First-principles data

1. ordered NaTa₀.₅Nb₀.₅O₃ (C2, #5): SevenNet-l3i5 (machine-learned potential) cell volume per atom 14 Å³ per atom
2. MoSTe (F-43m): CHGNet 0.3.0 (machine-learned potential) cell volume per atom 22 Å³ per atom
3. SnPb2CGe2 (P3m1): rev-vdW-DF2 crystallographic density Dx 7.541 g/cc, mean nearest-neighbor separation 2.548 Å, unit-cell parameter a 3.653 Å, unit-cell edge length c 13.16 Å, average first-shell bond length around the Pb site 2.778 Å
4. AlNbO4 (P-4m2), at 20 GPa: DFT (PBE) (remark: doubtful) hole eff. mass (directional harmonic avg.) 1.239 m_0
5. alpha-PbO2-type titanium dioxide, +1.6% uniaxial strain along [001]: GW (G0W0 from PBE) calculated band gap Eg 3.9 eV [measured: TiO2 (Pbcn): optical gap = 3.18 eV (nanostructure, roughly, taken as an indirect gap, at an unstated temperature, by EELS and diffuse reflectance, on a nanocrystalline powder)]
6. TiTaNb₅Ru₇ (Amm2, #38): DFT (PBE) longest Ru bond length in the first coordination shell 3.125 Å
7. ordered LiCl₀.₈Br₀.₂ (Immm, #71), +1.2% biaxial strain in the (010) plane: CHGNet 0.3.0+D3(BJ) (machine-learned potential) cell volume per atom 17 Å³ per atom
8. wurtzite aluminum antimonide (P6₃mc, #186): DFT (PBEsol) lowest optical-branch frequency at the BZ center (negative for an imaginary mode) 44.28 cm-1
9. MgSnO₂ (Pm, #6): DFT (PBE) average distance from the Sn site to its 4 nearest neighbors 2.449 Å
10. ordered Ga₀.₅Al₀.₅P₀.₅As₀.₅ (R3m, #160): PBEsol+D3 hole eff. mass (directional harmonic avg.) 0.228 m_0
11. RuCo₃Si₄ (R3, #146): TPSS density of electronic states g(E) within roughly 0.2 eV on either side of the Fermi level 0.480 states/eV per atom, degree of spin polarisation around EF -60.92 %, highest spin moment of any atom 0.317 Bohr magnetons
12. TiNiCu₂Al₈ (P422, #89), +2.4% biaxial strain in the (110) plane: DFT (PBEsol) unit-cell parameter a 6.055 Å, unit-cell edge length c 5.063 Å, crystallographic density Dx 4.026 g/cc, mean nearest-neighbor separation 2.532 Å, shortest bond length from Cu to its first coordination sphere 2.496 Å, longest Cu bond length in the first coordination shell 2.631 Å
13. CaCdF₄ (Cmmm, #65): SevenNet-l3i5 (machine-learned potential) G_Hill 21.79 GPa, Hill-averaged Young's modulus 59.25 GPa
14. Hf₂TaS₅Se (Cm, #8): DFT (PBE) density of electronic states g(E) within roughly 0.2 eV on either side of the Fermi level 0.286 states/eV per atom
15. SmLa (R3̄m, #166): SevenNet-0 (machine-learned potential) incompressibility 30 GPa
16. BaPbTi₂O₆ (Cm, #8): HSE06 hybrid DFT calculated band gap Eg 3.6 eV
17. GeSi7C8 (Cm): GFN1-xTB (tight binding) hole eff. mass (directional harmonic avg.) 1.058 m_0
18. CaSrTi2O6 (Pmm2), +2.25% uniaxial strain along [100], other dimensions held: PBE+U strain-induced change in total energy 5.070 meV per atom, σ_uniaxial (tensile > 0) 5.694 GPa
19. CdTe (P63/mmc): MACE-MPA-0 (machine-learned potential) ΔHf -0.3 eV/atom [measured: CdTe (zincblende, F-43m): formation enthalpy = -100 kJ/mol, or -0.518 eV/atom]
20. ScGe₂SbS₅ (P3m1, #156): SCAN (remark: doubtful) conduction-band effective mass 0.84 m_0
21. ordered Hf₀.₂₅Zr₀.₂₅Ti₀.₅O₂ (P2, #3), +1.5% uniaxial strain along [010]: DFT (PBEsol) cell volume per atom 11 Å³ per atom
22. Cd5S3Se2 (R3m): DFT-LDA cell volume per atom 25 Å³ per atom
23. ordered Ba₀.₅Ca₀.₅ZrO₃ (P4/mmm, #123): DFT (PBEsol) (remark: doubtful) hole eff. mass (directional harmonic avg.) 1.255 m_0
24. WReS4, sheet: DFT (PBEsol) ΔHf -0.7 eV/atom